First-principles data

Al5Ga3Te3Se3S2 in #6 by r²SCAN+D3(BJ) → mean atomic volume 26.2 A^3/atom
zincblende Si0.5Ge0.5 in #216, (110) face, 7.9 Å film, hydrogen-capped by PBE0@PBE → computed lowest direct bandgap 2.495 eV
CsCl-type VMn, (110) face, 6.0 Å film by LDA (VWN) (remark: doubtful) → density of electronic states g(E) within roughly 0.2 eV on either side of the Fermi level 1.175 states/eV per atom
low cristobalite (SiO2) by Tersoff (force field) → mean atomic volume 15.3 A^3/atom [lab value: volume = 14.40 Å³/atom (338 K, diffraction)]
TiBiFeRuO6 in R3 by revPBE (remark: doubtful: it includes the strain energy of another functional's geometry) → formation energy from the elements -1.36 eV per atom
SnCd2Se2Te in #156, point defect S_Se (next to 3 Cd and 3 Sn), 1 in 8 by PBEsol → energy of substitution 0.01 eV
Ge3Si6C in #8, neutral point defect H_i, 30-atom cell by PBE → computed E_LUMO − E_HOMO 0.000 eV
TiSSe in P-3m1 by r²SCAN+D3(BJ) (remark: doubtful) → density of electronic states g(E) within roughly 0.4 eV on either side of the Fermi level 0.253 states/eV per atom
CaFCl in #129, neutral point defect Cl_i, under +0.75% of biaxial strain in the (001) plane, 24-atom cell by LDA → largest atomic shift in the host crystal 2.462 Å
LuAuSn in F-43m, (110) surface, 11.6 Å film by PBE (remark: doubtful: it includes the strain energy of another functional's geometry) → surface energy γ 1.18 J/m^2
ZrMoS4 in #59 by LDA (remark: without LO-TO splitting) → highest-frequency Γ mode without LO–TO splitting 397 cm-1
LiOsO3 in R-3c, (11-20) surface, 5.1 Å film by r²SCAN+rVV10 → density of electronic states g(E) within roughly 0.2 eV on either side of the Fermi level 0.586 states/eV per atom
PdNiSi2 in #11, (001) face, 5.8 Å film by PBEsol → density of electronic states g(E) within roughly 0.2 eV on either side of the Fermi level 0.541 states/eV per atom
3C-Ag, (001) face, 8.1 Å film by WC (remark: doubtful: it includes the strain energy of another functional's geometry) → surface energy γ 1.10 J/m^2 [lab value: Ag (Fm-3m): mean surface energy = 1.1 J/m² (solid-vapour, at the melting point)]
hexagonal BaTiS3 in #194 by r2SCAN → unit-cell edge length a 6.778 Å, lattice constant c 5.843 Å, calculated density 4.020 g/cc, average nearest-neighbor distance 2.619 Å, Ti–neighbour distance averaged over the 6 closest atoms 2.426 Å [lab value: a = 6.756, c = 5.798 Å (diffraction)]
ZnS, thin film exposing the (10-10) face, about 13 Å thick, with Se for the outermost S by HSE06@PBE → computed lowest direct bandgap 2.722 eV